Computed values

A N dopant on an O site (N_O) (site 2 of 3) in Ti2LaKO6 (P4/mmm) (N doping level: 16.7%) was studied in LDA, where its a-axis length equals 3.862 Å, its unit-cell parameter c equals 7.861 Å, its average of the 2 shortest interatomic distances from the doping site equals 1.924 Å and its relative variation of the volume per atom equals 2.012 %.
Within GGA-PBEsol, neutral Tl on the Ga site (Tl_Ga) in GaTlZnO4 (R3m) (28 atoms/cell) is found to have a mean radial shift ⟨Δr⟩ of the defect's first neighbours (negative if inward) of 0.190 Å and a largest displacement magnitude among host-lattice atoms of 0.207 Å.
Within PBE+D3(BJ), a 2D form of Bi2Sb4Se3Te6 (C2/m) (layer count 1) is found to have an ionization potential of 5.06 eV.
Within GGA-PBEsol, a 2D form of Bi4Sb2Te7S2 is found to have a hole effective mass mh* harmonically averaged over directions of 0.258 mₑ and a mixing enthalpy ΔH_mix with respect to Bi4Sb2Te9 and Bi4Sb2S9 in the same 2D structure of 16.64 meV per atom.
Within PET-MAD-S 1.6+D3(BJ) (machine-learned potential), a sheet of BiSbTe3 (P2/m) (1 layer) is found to have a formation enthalpy of -0.16 eV atom⁻¹.
Within PET-OMat-S (machine-learned potential), FeCo (P2/c) is found to have a formation enthalpy of 0.00 eV atom⁻¹.
Within GGA-PBEsol, orthorhombic BaCl2 (Pnma) is found to have an a-axis length of 7.773 Å, a b of 4.682 Å and a unit-cell parameter c of 9.359 Å. As measured, it has a = 7.865, b = 4.731, c = 9.421 Å (quoted from Brackett et al., on the paper's own axes).
Within GGA-PBEsol, a (0 0 1)-oriented B20 NiSi surface (P213) (thickness t = 6.8 Å) is found to have an electron work function of 4.68 eV. Experiment gives NiSi (Pnma) a work function of 4.82 eV.